Simulation summary

With PBE, we obtain for Pb$_{6}$OSe$_{5}$ [C2/m] a volume of 28.2 Å3/atom.

Calculations on InBN2 [P-6m2] with rev-vdW-DF2 yield a volume of 15.2 Å3/atom.

Calculations on ZrTi$_{2}$Cd$_{2}$Sn$_{2}$ [Fmmm] with PBE yield a volume of 20.7 Å3/atom.

Calculations on Sc$_{2}$GaAlSe$_{6}$ [Cm] with PBEsol yield a volume of 22.7 Å3/atom.

Calculations on Cd$_{2}$ZnF$_{6}$ [Immm] with rev-vdW-DF2 yield a volume of 12.5 Å3/atom.

Calculations on TaN [P63/mmc] (-3% biaxial strain in the (0001) plane) with PBEsol yield a volume of 10.1 Å3/atom. In the lab, unstrained TaN (P63/mmc) shows a volume of 9.89 Å³/atom (diffraction).

With SCAN, we obtain for In$_{2}$AlAs$_{2}$Sb [P3m1] a volume of 28.2 Å3/atom.

Calculations on GdHfF$_{7}$ [P2$_{1}$] with PBE+U yield a volume of 16.4 Å3/atom.